DFT results

PET-OMAD-S (machine-learned potential) predicts that willemite-II N4Si3 [I-43d] (uniaxial strain ε = -1% along [111]) (remark: without LO-TO splitting) has an ω_max(Γ) of 920 cm-1. In experiments on unstrained N4Si3 (beta, P63/m), the highest zone-centre phonon is 1045 cm⁻¹ (ceramic, 300 K, micro-Raman).

GGA-PBE predicts that a 2D form of NbReS6W (in-plane uniaxial ε = -1%, ⊥ shortest lattice translation) has an EA of 4.43 eV.

GGA-PBE gives hexagonal Si2W (biaxial ε∥ = -1.2%, (0001) plane) a volume of 13.4 Å3/atom. As measured, unstrained Si2W (I4/mmm) has a volume of 13.48 Å³/atom (diffraction).

GGA-PBEsol gives Fe4RhCo3 [P4/mmm] (at 3 GPa) a D(E) averaged from about 0.2 eV below to about 0.2 eV above EF of 0.819 states/eV per atom, a spin polarisation near the Fermi level of -60.86 % and a largest local magnetic moment (spin contribution) of 2.805 μB.